Computed values

Task: estimate the rev-vdW-DF2 result for omega-Ta in P6/mmm.
Answer: DOS within ~0.2 eV of E_F 1.049 states/eV per atom and Fermi-surface average of v_F 4.624 10⁵ m/s

Task: estimate the DFT-PBE result for Rb7CrP4 in Pmn2_1, no. 31.
Answer: calculated lowest unoccupied minus highest occupied band energy on the Brillouin-zone sampling grid (can exceed the band gap, 0 if smaller than 0.1 eV) 0.00 eV

Task: estimate the DFT (LDA) result for InBN2 in P-6m2, no. 187.
Answer: average volume per atom 11.0 Å^3/atom

Task: estimate the revPBE result for ordered AlAs0.5Sb0.5 in P-4m2, no. 115 (+3% (001) biaxial strain).
Answer: m_e* 0.09 m_e

Task: estimate the revPBE result for La2ScAlO6 in I4/m, no. 87 ((001) in-plane biaxial strain of +1.6%, no out-of-plane cell relaxation).
Answer: calculated E_g^dir 3.728 eV

Task: estimate the PET-MAD-S 1.6 (machine-learned potential) result for Zr4MgGeC2 in P-6m2, no. 187.
Answer: formation energy -0.75 eV/atom

As measured, Mg0.25Zn0.75O (alloy, wurtzite, P63mc) has a band gap of 3.8 eV (film, 300 K, optical absorption).
Q: What does HSE06@PBE give for MgZn3O4 in Amm2 (-1.6% uniaxial strain along [010])?
A: The calculated E_g^dir is 2.982 eV.

Q: What does DFT-PBE give for ScIn2GaO6 in R3, no. 146 (+2% (0001) biaxial strain)?
A: The lattice parameter along the a axis is 5.515 Å, the cell parameter along the c axis is 14.13 Å, the density ρ is 5.896 g/cc, the mean NN distance is 2.091 Å, the minimum first-shell distance around In is 2.149 Å and the distance from indium to the furthest atom in its first coordination sphere is 2.341 Å.

Task: estimate the DFT-PBEsol result for In2GaN3 in Cm (-1.5% biaxial strain in the (010) plane, other dimensions held).
Answer: m_e* 0.05 m_e

Q: What does HSE06@PBE give for a two-dimensional crystal of PbO (lead(II) oxide) (+3% in-plane uniaxial strain perpendicular to the shortest lattice vector, other dimensions fixed)?
A: The ionisation energy is 5.34 eV.

Task: estimate the PW91 result for CdMnSe2 in C2/m, no. 12 (+1% (010) biaxial strain).
Answer: net spin moment 0.00 μB per atom

Task: estimate the PBE+D3(BJ) result for ordered WS0.5Se1.5 in C2/m, no. 12 ((100) in-plane biaxial strain of +3%, no out-of-plane cell relaxation).
Answer: calculated E_g^dir 1.308 eV